GeSi15 (space group No. 38) (+1% isotropic strain within the (010) plane) was studied in Tersoff (force field), where its V/N equals 20.5 Å3/atom.
Within rigid-ion Morse (force field), GeSi3O8 (space group No. 143) (-2.4% isotropic strain within the (0001) plane) is found to have a V/N of 16.9 Å3/atom.
Within MACE-MPA-0 (machine-learned potential), ScPb2TaO6 (space group No. 25) (-1% isotropic strain within the (001) plane) is found to have a V/N of 14.2 Å3/atom.
Within PBEsol, 2H-Ge (uniaxial [11-20] strain of +0.8%) is found to have a V/N of 23.1 Å3/atom. In the lab, unstrained Ge (Fd-3m) shows a volume of 22.64 Å³/atom (298 K, diffraction).
Within r2SCAN, cinnabar-type CdTe is found to have a V/N of 31.4 Å3/atom. In experiments on CdTe (F-43m), the volume is 34.01 Å³/atom (diffraction).
Nb2TiVO8 (space group No. 8) was studied in LDA, where its V/N equals 12.3 Å3/atom.
Within MACE-MPA-0 (machine-learned potential), WVN2 (space group No. 123) is found to have a V/N of 9.3 Å3/atom.
Within MACE-MPA-0 (machine-learned potential), Zr2Ta3C5 (space group R-3m) is found to have a V/N of 11.9 Å3/atom.